Computed values

According to PBE, w-aluminium nitride (-1.6% strain applied along the [0001] axis) has a conduction-band effective mass of 0.29 m_0.
At the PBE level, K₂WAgF₆ in Fm-3m, #225 shows an atomic volume of 18 Å³/atom.
At the PBE+D3(BJ) level, Al₄SbP₃ in P-43m, #215 shows a bulk modulus B of 76 GPa.
When unstrained MgO (rocksalt, Fm-3m) is measured, the band gap is 7.67 eV (direct). According to PBEsol, magnesium monoxide (MgO) in R-3m, #166 (+0.5% (0001) biaxial strain) has a calculated minimum direct energy gap of 3.929 eV.
At the PET-MAD-S 1.6 (machine-learned potential) level, K2HgF2Cl2 in I4/mmm shows a lowest zone-centre optic mode frequency (negative when imaginary) of -51.89 1/cm.
According to PET-OMat-S (machine-learned potential), SrCa in Pm-3m has an atomic volume of 48 Å³/atom.
At the PBEsol level, MgZn₂S₂Se in P3m1, #156 shows a formation enthalpy of -0.9 eV per atom.
According to PBEsol, NbWAsP₃ in Cm, #8 (8 GPa) has an electronic density of states near the Fermi level (within about 0.2 eV) of 0.373 states/eV per atom.
According to r2SCAN, cubic strontium difluoride in Fm-3m, #225 (+1% (110) biaxial strain) has an energy relative to the unstrained structure of 1.306 meV per atom and a mean biaxial stress (tension positive) of 1.232 GPa.
At the PET-MAD-S 1.6 (machine-learned potential) level, HfRuC in P-62m, #189 shows a formation enthalpy of -0.4 eV per atom.
At the PBEsol level, TiNb₃Al₂C₂ in P3m1, #156 (-1.2% (0001) biaxial strain) (remark: doubtful) shows an energy relative to the unstrained structure of 4.679 meV per atom.
At the MACE-MPA-0 (machine-learned potential) level, Nb₂Si₃C₅ in R3m, #160 shows an atomic volume of 12 Å³/atom.
At the PBEsol level, HfZr in P-6m2, #187 shows a lowest zone-centre optic mode frequency (negative when imaginary) of 79.73 1/cm.
At the rev-vdW-DF2 level, Ga2B2N3As in P-6m2 (on the lattice of Al2B2N3As) shows a directional harmonic mean hole mass ⟨1/m_h*⟩⁻¹ of 0.173 m_0.
According to PBEsol, BaSnO₂S in P4/mmm, #123 (1.5 GPa) (remark: doubtful) has an electronic density of states near the Fermi level (within about 0.2 eV) of 0.094 states/eV per atom.
At the BLYP level, MnFe2Ni9 in Cmmm (+1.6% biaxial strain in the (001) plane) shows a total magnetic moment per atom of 1.2 μB/atom.
At the r2SCAN level, YSc₃InN₅ in Imm2, #44 shows a directional harmonic mean hole mass ⟨1/m_h*⟩⁻¹ of 0.458 m_0.
According to r2SCAN, MnCoAlSi in F-43m, #216 (uniaxial ε_[111] = +1.5%, ε_⊥ = 0) has a mean Fermi velocity ⟨v_F⟩ of 3.443 10⁵ m/s.
At the r2SCAN+rVV10 level, Ga₂AlSbAs₂ in Pm, #6 shows a formation enthalpy of -0.4 eV per atom.
At the r2SCAN+rVV10 level, Ta2N2PF in Pc shows an electronic density of states near the Fermi level (within about 0.4 eV) of 0.272 states/eV per atom.
Experimentally, Co (Fm-3m) has a C12 of 160 GPa (298 K), a C44 of 92 GPa (298 K) and a Poisson's ratio of 0.337 (β (fcc), 298 K). Experimentally, Co (P63/mmc) has a transverse speed of sound of 3000 m/s. Experimentally, Co (cubic close-packed (fcc), nanocrystalline, Fm-3m) has an ordered moment of 1.8 μB (film, 21.6 nm, for Co, 300 K, SQUID magnetometry). Experimentally, Co (fcc + hcp) has a longitudinal speed of sound of 5.749 km/s (polycrystal, cast, mixed 33% fcc and 67% hcp). According to LDA, fcc cobalt metal has an elastic stiffness c12 of 218.8 GPa, an elastic stiffness c44 of 189.5 GPa, a highest spin moment of any atom of 1.472 μ_B, a Hill-averaged Poisson ratio of 0.296, a speed of sound (longitudinal, polycrystalline) of 6.623 km/s and a speed of sound (shear waves, polycrystal) of 3.562 km/s.
Measurements on AlPO4 (phase not stated) find an optical gap of 8.1 eV. According to LDA, aluminium orthophosphate (AlPO₄) in I-4, #82 has a calculated band gap of 5.8 eV.
According to PBE, Ho₂Co₃Si₁₀ in P4/mbm, #127 has an atomic volume of 15 Å³/atom.
At the PBE level, NbAg in Cmmm, #65 (remark: doubtful: it includes the strain energy of another functional's geometry) shows a formation enthalpy of 0.3 eV per atom.
According to r2SCAN, CsAu₃Se₂ in P-3m1, #164 (-0.75% (10-10) biaxial strain) (remark: without LO-TO splitting) has a highest-frequency Γ mode without LO–TO splitting of 239 1/cm.
According to PBEsol, K₅Cl₄I in R-3m, #166 has a length of lattice vector a of 4.515 Å, a cell parameter along the c axis of 55.63 Å, a ρ of 2.354 g cm⁻³, an avg. NN distance r_NN of 3.175 Å, a shortest K–X distance (X in the first shell) of 3.146 Å and a longest K–X distance (X = first-shell neighbor) of 3.424 Å.
According to LDA, Na₆GeSe in P-6m2, #187 has an atomic volume of 25 Å³/atom.
According to PBEsol, Li₂FCl in P4/mmm, #123 has an atomic volume of 13 Å³/atom.
At the SevenNet-0 (machine-learned potential) level, Zn₂SSe in P3m1, #156 shows a formation enthalpy of -0.8 eV per atom.
In experiments on InS (Pnnm), the formation enthalpy is -140.6 kJ/mol, or -0.7286 eV/atom (298 K). According to r2SCAN+D3(BJ), indium(II) sulfide (InS) in Fm-3m, #225 has a formation enthalpy of -0.6 eV per atom.
At the PBEsol level, FeCo₂NiB₂ in Fmm2, #42 (-2% (100) biaxial strain) shows an electronic density of states near the Fermi level (within about 0.2 eV) of 0.970 states/eV per atom, a spin polarization near the Fermi level of -48.51 %, a highest spin moment of any atom of 1.757 μ_B, an energy relative to the unstrained structure of 9.765 meV per atom and a mean biaxial stress (tension positive) of -9.306 GPa.
At the PBE+D3(BJ) level, MgB2Cl8 in P-3m1 shows a lowest zone-centre optic mode frequency (negative when imaginary) of -74.21 1/cm, an orientationally averaged electronic relative permittivity ε_r,∞ of 2.867 and a direction-averaged n(0) of 1.693.